Calculated properties

formula & space group & system & theory & remark & result & experimental value \\
\hline
La$_6$LiMg$_3$Sr$_2$ & I4mm & - & r²SCAN & - & calculated energy band gap 0.0 eV & - \\
F$_6$In$_2$Ti & C2/m & (010) slab, 15.0-Å-thick slab & HSEsol & - & calculated energy band gap 2.3 eV & - \\
Al3N2As & P63mc & - & PBEsol & - & near-Fermi-level density of states (DOS, window half-width ≈ 0.4 eV) 0.155 states/eV per atom & - \\
Ga$_2$PdPtZr$_2$ & P-6m2 & (11-20) slab, 6.7-Å-thick slab & optPBE-vdW & - & near-Fermi-level density of states (DOS, window half-width ≈ 0.2 eV) 0.873 states/eV per atom & - \\
AsPdY & P31m & $\mathrm{Ge_{As}}$ (next to 3 Pd and 6 Y), substituted fraction x = 1/9 & LDA & - & calculated ε(lowest unoccupied) − ε(highest occupied) 0.000 eV & - \\
La2Pd2Ge & P4/mbm & (101) surface, 10.6 Å film & r2SCAN+D3(BJ)-ATM & - & near-Fermi-level density of states (DOS, window half-width ≈ 0.2 eV) 0.515 states/eV per atom & - \\
FePd5 & - & (010) film, about 11 Å thick & r²SCAN & - & net spin moment 0.9 μ_B/atom & - \\
CrMo$_2$N$_4$W & P-6m2 & $\mathrm{O_{N}}$ (next to 3 Mo and 3 W), substituted fraction x = 1/16 & r²SCAN & - & ΔE$_{sub}$ -0.4 eV & - \\
Ga$_2$Ti$_2$Y & I4/mmm & - & PBEsol & - & net spin moment 0.3 μ_B/atom & - \\
N$_3$V$_4$ & I4/mmm & (100) slab, 6.1-Å-thick slab & r²SCAN & - & work function φ 3.5 eV & - \\
RuNiAl12 & Amm2 & neutral Ni interstitial, 28-atom cell & LDA & - & near-Fermi-level density of states (DOS, window half-width ≈ 0.4 eV) 0.397 states/eV per atom & - \\
gray arsenic & R-3m & - & PET-OMat-S+D3(BJ) (machine-learned potential) & - & volume per atom 21 A^3/atom & volume 21.33 Å³/atom (78 K, diffraction) \\
CuMg$_2$O$_6$Te & P1 & $\mathrm{V_{Mg}}$[0] (5-fold site), 30-atom host supercell, chemical potentials taken from the elemental phases & r2SCAN-L & doubtful: it includes the strain energy of another functional's geometry & defect formation energy 8.0 eV & - \\
ordered Hf$_{0.25}$Zr$_{0.75}$S$_{0.75}$Se$_{1.25}$ & Cm & - & r2SCANh & - & calculated largest energy gap near the Fermi level 1.235 eV; calculated ε(lowest unoccupied) − ε(highest occupied) 1.235 eV & - \\
Cl$_2$Ni$_6$O$_{19}$V$_6$ & P1 & middle pair & r2SCAN+rVV10 & - & calculated largest energy gap near the Fermi level 1.002 eV; calculated ε(lowest unoccupied) − ε(highest occupied) 0.211 eV & - \\
IrNb$_2$PdSi$_2$ & Pmc2$_1$ & $\mathrm{Ge_{Si}}$ (site 1 of 2), substituted fraction x = 1/8 & HSE06 & - & near-Fermi-level density of states (DOS, window half-width ≈ 0.4 eV) 0.363 states/eV per atom & - \\
CdS$_2$Se$_{10}$Zn$_{11}$ & R3 & long dopant–dopant distance & r²SCAN & doubtful: the reference from which the result counts may be unsound & binding energy E$_b$ of the defect pair (negative for attraction) 0.050 eV & - \\
Cu$_6$Ga$_5$Sc$_3$ & C2/m & $\mathrm{Sc_{i}}$[0], 28-atom host supercell & r²SCAN & - & near-Fermi-level density of states (DOS, window half-width ≈ 0.4 eV) 0.421 states/eV per atom & - \\
Al$_4$Au$_8$Y & P-1 & - & r2SCAN-L & - & near-Fermi-level density of states (DOS, window half-width ≈ 0.4 eV) 0.341 states/eV per atom & - \\
S$_3$Sr$_4$ & R-3m & - & PET-MAD-S 1.6 (machine-learned potential) & - & C$_{44}$ 19.29 GPa; Hill-averaged Poisson ratio 0.246; polycrystalline P-wave velocity 4.464 km/s; aggregate shear-wave velocity V$_S$ 2.592 km/s; θ$_D$ from elastic constants 270.2 K & - \\
AgSnZnZr & Pmmm & $\mathrm{V_{Zr}}$[0], 32-atom host supercell, chemical potentials taken from the elemental phases & BEEF-vdW & doubtful: it includes the strain energy of another functional's geometry & defect formation energy 1.8 eV & - \\
Ni6SiS2 & I4mm & - & PBEsol & without LO-TO splitting & top zone-centre optical mode 462 cm^-1 & - \\
AuCl$_6$CuRb$_2$ & I4/mmm & (100) slab, 10.5-Å-thick slab & PBEsol & - & ionization energy 5.9 eV & - \\
Sr2Cu2ZnO2S2 & I4/mmm & (100) surface, 6.0 Å film & MS-PBEl & - & electron affinity χ 3.1 eV & - \\
S$_2$Se$_2$SnZr & P3m1 & - & r2SCAN+D3(BJ) & - & length of lattice vector a 3.735 Å; unit-cell edge length c 12.08 Å & - \\
N$_3$Y$_4$ & I4/mmm & (100) slab, 4.9-Å-thick slab & HSEsol & - & work function φ 2.3 eV & - \\
HfPd2Cu & Pmmn & Nb substituting for Hf, 1 in 8 & HSE06 & - & near-Fermi-level density of states (DOS, window half-width ≈ 0.4 eV) 0.324 states/eV per atom & - \\
F$_4$KMoNaO$_2$ & P4/nmm & (100) slab, 12.0-Å-thick slab & BEEF-vdW & doubtful: the cells may differ in a second way, such as a distortion that only some of them made, so their differences needn't come from the stated change & electron affinity χ 4.3 eV & - \\
TiRuRhIn & F-43m & - & SevenNet-0 (machine-learned potential) & - & volume per atom 16 A^3/atom & - \\
Pt9NiSi5 & I-4m2 & neutral H interstitial, 30-atom cell & PBEsol & - & near-Fermi-level density of states (DOS, window half-width ≈ 0.4 eV) 0.315 states/eV per atom & - \\
CuLaRuY & F-43m & - & HSEsol+SOC & - & calculated energy band gap 0.0 eV & - \\
HfAuN & - & (010) film, about 10 Å thick (on the ordered crystal's own axes), with Hg for the outermost Au & rVV10 & - & near-Fermi-level density of states (DOS, window half-width ≈ 0.2 eV) 0.209 states/eV per atom & - \\